First-principles data

crystal; space group; system; functional; remark; result; experiment
MoWS3Se; P3m1; +1% isotropic strain within the (0001) plane; PBE+D3(BJ); -; volume per atom 18 Å^3/atom; -
SnPbS2; P4/mmm; +1.5% shear strain between [110] and [001]; MACE-MPA-0 (machine-learned potential); -; lowest Γ-point phonon frequency excluding acoustic modes (imaginary reported as negative) -103.2 cm⁻¹; -
silver gallate; I-42d; -; r2SCAN meta-GGA; -; formation energy -1.4 eV per atom; -
ordered CoGe0.4Si0.6; P4/mmm; P = 6 GPa; DFT (PBEsol); -; "a-axis lattice constant 2.726 angstrom; unit-cell edge length c 14.47 angstrom; ρ_calc 8.099 g/cm^3; average nearest-neighbor distance ⟨dNN⟩ 2.378 angstrom; shortest Co–neighbor distance in the first coordination shell 2.327 angstrom; longest Co–neighbour distance in the first coordination sphere 2.726 angstrom"; -
ordered Mg0.25Zn0.75O; Cm; +1.2% isotropic strain within the (100) plane; DFT (PBEsol); -; lowest Γ-point phonon frequency excluding acoustic modes (imaginary reported as negative) 101.0 cm⁻¹; -
InTiF4; P-43m; -; CHGNet 0.3.0 (machine-learned potential); -; volume per atom 26 Å^3/atom; -
Zn8YCs; C2/m; -; DFT (PBE); -; volume per atom 25 Å^3/atom; -
Zr5MoN6; P-6m2; -; r2SCAN meta-GGA; -; "ρ_calc 7.524 g/cm^3; average nearest-neighbor distance ⟨dNN⟩ 2.255 angstrom; a-axis lattice constant 3.132 angstrom; unit-cell edge length c 16.52 angstrom; avg. NN distance at the Mo site (6 neighbors) 2.214 angstrom"; -
PbSnNb2O6; P4/mmm; -; LAK; doubtful: it includes the strain energy of another functional's geometry; formation energy -2.2 eV per atom; -
ordered In0.2Ga0.8N; I-4; -; DFT (PBE); doubtful: it includes the strain energy of another functional's geometry; formation energy -0.2 eV per atom; -
Cu2NiAg; P4mm; constrained to the CoNiCu2 lattice; DFT (PBEsol); -; "average nearest-neighbor distance ⟨dNN⟩ 2.408 angstrom; avg. NN distance at the Ag site (12 neighbors) 2.554 angstrom"; -
ordered Sc0.5In0.5N; P4/mmm; -1% uniaxial strain parallel to [110]; DFT (PBEsol); -; calculated minimum direct band gap 0.910 eV; -
TaPb2ScO6; Pmm2; (001) in-plane biaxial strain of +1%, no out-of-plane cell relaxation; DFT (PBEsol); -; "strain energy per atom 2.523 meV/atom; avg. in-plane stress (+ = tension) 3.326 GPa"; -
body-centered cubic molybdenum; -; P = 6 GPa; LAK; -; "electronic density of states near the Fermi level (within about 0.2 eV) 0.531 states/eV per atom; average electron speed at the Fermi level 8.281 10⁵ m/s; intraband plasma frequency ωp (isotropic average) 8.315 eV; (ρλ)_avg over directions 6.668 10⁻¹⁶ Ω m²"; "Mo (Im-3m): product of resistivity and mean free path 6.2 10⁻¹⁶ Ω m² (film, 295 K, by Fuchs' model, Fuchs-Sondheimer fit of resistivity against thickness); Mo (Im-3m) at ambient pressure: plasma energy 5.78 eV (from infrared Drude fit, optical)"
Mo2HfN3; P-6m2; -1.2% isotropic strain within the (0001) plane; r2SCAN meta-GGA; -; "electronic density of states near the Fermi level (within about 0.4 eV) 0.382 states/eV per atom; strain energy per atom 5.745 meV/atom; avg. in-plane stress (+ = tension) -7.100 GPa"; -
TaS4; P4/mcc; -; DFT (PBEsol); -; "electronic density of states near the Fermi level (within about 0.2 eV) 0.221 states/eV per atom; Hill-averaged shear modulus GH 56.01 GPa; Hill-averaged Young's modulus 134.7 GPa; single-crystal elastic constant C11 176.5 GPa; single-crystal elastic constant C12 35.37 GPa; single-crystal elastic constant C13 18.68 GPa"; -